First-principles data

[LDA] Al2B2N3P [Pmm2], at 2 GPa: calculated electronic band gap = 1.3 eV
[PBE+D3(BJ)] PbSi4C7 [P-6, hexagonal], under an applied pressure of 1 GPa: volumetric change = -2.356 %
[MACE-MPA-0 (machine-learned potential)] Sc6FeTe2 [P-62m, hexagonal]: atomic volume = 22 Å³ per atom
[r²SCAN+rVV10] NaCu4Se3 [P4/mmm, tetragonal] (remark: doubtful: it includes the strain energy of another functional's geometry): E_form = -0.4 eV per atom
[PBE] Pb2ZrTiO6 [P4mm]: lattice parameter a = 3.989 Å, mass density = 7.514 g/cc, mean nearest-neighbour distance = 2.062 Å
[PBE] ordered SnGe0.5Si1.5N4 [Pm, monoclinic], applied [010]–[100] shear of +0.75%: mean nearest-neighbour distance = 1.799 Å, shortest N nearest-neighbour distance = 1.731 Å, longest N–X distance (X = first-shell neighbor) = 2.058 Å
[PBEsol] NbMoRu6 [P-6m2, hexagonal]: atomic volume = 14 Å³ per atom
[vdW-DF] tungsten disulphide (WS2) [P-3m1, trigonal], under an applied pressure of 3 GPa: atomic volume = 19 Å³ per atom [measured: WS2 (R3m) at ambient pressure: volume 17.74 Å³/atom (diffraction)]
[PBE+D3(BJ)] LiBiI4 [Imma, orthorhombic], -1% (001) biaxial strain: m_e* = 0.37 mₑ
[r2SCAN] InAlO3 [R-3c, rhombohedral], same cell size and shape as YAlO3: frequency of the lowest Γ-point optical mode (negative values denote imaginary frequencies) = -135.2 cm-1
[LDA] InGa3Te4 [P3m1], +1% biaxial strain in the (0001) plane (remark: doubtful): density of states N(E) averaged over approximately E_F ± 0.2 eV = 0.023 states/eV per atom
[LAK] Pt4GeV [P-6m2, hexagonal], -1.2% (0001) biaxial strain: spin polarization near the Fermi level = 48.29 %, largest on-site spin moment = 1.488 μ_B
[HSE06@PBE] Zn3In2GeO8 [Cm, monoclinic]: calculated direct gap E_g,dir = 2.822 eV
[r²SCAN+rVV10] iron (Fe) [Fm-3m, cubic] (remark: doubtful): stiffness matrix element C44 = 276.4 GPa, VRH Poisson's ratio = 0.255, polycrystalline longitudinal sound velocity = 7.811 km/s, polycrystalline transverse sound velocity = 4.478 km/s, θ_D^el = 690.6 K [measured: Fe (Im-3m): Poisson's ratio 0.29 (Armco iron), longitudinal speed of sound 5.85 km/s (plate (bulk) velocity), transverse speed of sound 3200 m/s; Fe (α, bcc, Im-3m): Debye temperature 467 K]
[LDA] GaAl2PAs2 [P3m1], +1.5% uniaxial strain along [0001]: calculated electronic band gap = 1.0 eV
[LDA] ordered Ge0.375Si0.625 [Amm2, orthorhombic], uniaxial [010] strain of -1.6%: calculated electronic band gap = 0.2 eV